WPt (No. 123), v_Pt (q = 0) center, 32-atom simulation cell, W-rich chemical potentials
functional: DFT (PBE)
defect formation enthalpy ΔHf: 2.46 eV

AgCuAl₂ (No. 99), (110) face, 7.9 Å thick
functional: PET-OMat-S (machine-learned potential)
surface formation energy: 0.99 J/m²

WMoSeTe3 (P3m1)
functional: DFT (PBEsol)
remark: doubtful: it includes the strain energy of another functional's geometry
ΔEf: -0.21 eV atom⁻¹

SrPbTi₂O₆ (No. 25), Oᵢ (q = 0) center, vs. pure elements, 30 atoms/cell
functional: DFT (PBE)
defect formation enthalpy ΔHf: 1.14 eV

Ge₂Si (No. 156)
functional: r2SCAN meta-GGA
lattice constant a: 3.934 Å
c lattice constant: 19.51 Å

RuNiSi4, (101) film, about 13 Å thick ({111} on the underlying cubic axes), with Al for the outermost Si
functional: vdW-DF-cx
E_vac − EF: 4.41 eV

titanium dioxide (TiO₂), (110) thin film, approximately 10 Å thick
functional: DFT-LDA
IP: 7.73 eV

C15 ZrV₂ (No. 227), Ta_Zr center, 1-in-8 replacement
functional: r2SCAN meta-GGA
lattice constant a: 7.311 Å
average nearest-neighbor distance at the 16-coordinate dopant site: 3.008 Å
relative variation of the volume per atom: -0.997 %

HfZrTi₂O₈ (No. 25), N_O center (site 4 of 8), 1-in-16 replacement
functional: DFT (PBE)
M_tot per cell: 1 Bohr magnetons
largest atomic spin magnetic moment: 0.584 Bohr magnetons

SnSiO4 (Pnc2)
functional: r2SCAN meta-GGA
average electron effective mass: 0.29 m_e

HfZr2TiO8 (C222)
functional: r2SCAN meta-GGA
remark: doubtful: it includes the strain energy of another functional's geometry
ΔEf: -3.67 eV atom⁻¹

Ga₂AlSb₃ (No. 156), (112̄0) face, 6.6 Å thick
functional: DFT (PBE)
IP: 4.70 eV

4H-germanium, (0001) face, 6.6 Å film with H-terminated surfaces
functional: DFT (PBEsol)
computed electronic band gap: 0.70 eV

Co₂Cu (No. 10)
functional: DFT (PBEsol)
minimum nearest-neighbour distance: 2.434 Å

NiAs-type chromium antimonide, (112̄0) face, 4.0 Å thick
functional: revPBE
remark: doubtful: it includes the strain energy of another functional's geometry
surface formation energy: 0.60 J/m²

Ge2InSbTe5 (P3m1), As substituting for Te (site 3 of 5), 1 in 20
functional: r2SCAN+rVV10
energy of substitution: 0.40 eV

boron nitride (BN) (No. 187)
functional: non-SCC DFTB+LJ (tight binding)
computed electronic band gap: 3.94 eV
measured: optical gap 6.04 eV (deep-UV cryogenic micro-photoluminescence of the exciton)

Nb₂AlC MAX phase
functional: DFT (PBE)
DOS near EF (about ±0.4 eV): 0.368 states/eV per atom

cadmium germanium nitride (CdGeN₂) (No. 156), (112̄0) face, 8.2 Å thick
functional: DFT (PBEsol)
average nearest-neighbor distance: 1.912 Å
height difference between the highest and lowest nuclei in the film: 7.280 Å
minimum nearest-neighbour distance: 1.743 Å

Cu3Au-type Pt₃Mn
functional: RPBE
DOS near EF (about ±0.2 eV): 0.801 states/eV per atom
mean magnitude of the group velocity on the Fermi surface: 4.169 10⁵ m/s
spin polarization P close to the Fermi level: 20.66 %
largest atomic spin magnetic moment: 3.816 Bohr magnetons
measured: ordered moment 3.6 μB (Cu3Au type, for Mn, 77 K, atomically ordered)

nickel monosilicide (NiSi), (001) thin film, about 9 Å thick, with iron in place of the outermost nickel
functional: r2SCAN meta-GGA
remark: doubtful
E_vac − EF: 4.67 eV

LaY (R3m), neutral La vacancy (site 1 of 3), 24-atom cell
functional: DFT-LDA
DOS near EF (about ±0.4 eV): 1.550 states/eV per atom

ordered TiSi₀.₅Ge₀.₅ (No. 10), Sb_Ge center, +1.5% biaxial strain in the (001) plane (indexed on the ordered cell), 1 in 6
functional: DFT (PBEsol)
DOS near EF (about ±0.4 eV): 0.663 states/eV per atom

ordered Hf₀.₅Zr₀.₅ (No. 166)
functional: PET-MAD-S 1.6 (machine-learned potential)
average volume per atom: 23.0 Å³/atom

hafnium silicate (HfSiO₄) (No. 65), (010) face, 13.0 Å thick
functional: DFT (PBEsol)
surface formation energy: 1.32 J/m²

ordered Na₀.₅Li₀.₅H (No. 123)
functional: PET-OMat-S (machine-learned potential)
formation energy referenced to the Fm3̄m phases of LiH and NaH: 67.09 meV/atom

Ti2CrN3 (Immm)
functional: DFT (PBEsol)
magnetization M: 0.31 μB per atom

La₂Cu₂In (No. 127)
functional: DFT (PBE)
average volume per atom: 24.6 Å³/atom
measured: volume 24.39 Å³/atom (diffraction)

NbNiAl₂ (No. 119), (100) face, 5.7 Å thick
functional: DFT (PBE)
E_vac − EF: 4.22 eV

RhAl₃ (No. 221), (111) face, 4.4 Å thick
functional: DFT (PBEsol)
computed electronic band gap: 0.00 eV

TiMoCo (No. 46)
functional: DFT (PBEsol)
lattice constant a: 4.798 Å
unit cell dimension b: 5.841 Å
c lattice constant: 5.875 Å

W₂MoReS₈ (No. 25), Nb_W center (site 1 of 2), 1-in-4 replacement
functional: PBE+D3(BJ)
DOS near EF (about ±0.4 eV): 0.134 states/eV per atom